First-principles data

Task: estimate the Boltzmann equation in the hybrid HSE06 result for rhombohedral LaAlO3 in R-3c, rhombohedral.
Answer: proportion of lattice thermal conductivity due to interband phonon tunnelling at 300 K (Boltzmann transport, HSE06) 8.16 %, lattice thermal conductivity anisotropy ratio κ_max/κ_min at 300 K (BTE, HSE06) 1.33, lowest directional lattice thermal conductivity at 300 K from the Boltzmann transport equation with HSE06 8.07 W/(m·K), mean relative phonon linewidth at 300 K (BTE, HSE06) 2.17 % and Tr(κph)/3 at 300 K at the HSE06 level 8.96 W/(m·K)
In the lab, it shows a thermal conductivity of 9 W/(m K) (295 K).

Task: estimate the Boltzmann equation in the hybrid HSE06 result for MnV2O5 in Cmcm, orthorhombic.
Answer: proportion of lattice thermal conductivity due to interband phonon tunnelling at 300 K (Boltzmann transport, HSE06) 5.91 % and mean relative phonon linewidth at 300 K (BTE, HSE06) 2.53 %

Task: estimate the Boltzmann equation in the hybrid HSE06 result for ilmenite-type MgGeO3.
Answer: proportion of lattice thermal conductivity due to interband phonon tunnelling at 300 K (Boltzmann transport, HSE06) 2.35 %, lattice thermal conductivity anisotropy ratio κ_max/κ_min at 300 K (BTE, HSE06) 1.29, lowest directional lattice thermal conductivity at 300 K from the Boltzmann transport equation with HSE06 13.68 W/(m·K), mean relative phonon linewidth at 300 K (BTE, HSE06) 1.21 %, orientationally averaged κph at T = 300 K from the BTE with HSE06 force constants 16.29 W/(m·K) and average lattice thermal conductivity at 300 K for a grain size of 20 nm (HSE06) 5.61 W/(m·K)

Task: estimate the Boltzmann equation in the hybrid HSE06 result for AgCd2AlTe4 in I-42m, tetragonal.
Answer: proportion of lattice thermal conductivity due to interband phonon tunnelling at 300 K (Boltzmann transport, HSE06) 3.04 %, lattice thermal conductivity anisotropy ratio κ_max/κ_min at 300 K (BTE, HSE06) 1.03, lowest directional lattice thermal conductivity at 300 K from the Boltzmann transport equation with HSE06 2.56 W/(m·K), mean relative phonon linewidth at 300 K (BTE, HSE06) 2.21 % and Tr(κph)/3 at 300 K at the HSE06 level 2.6 W/(m·K)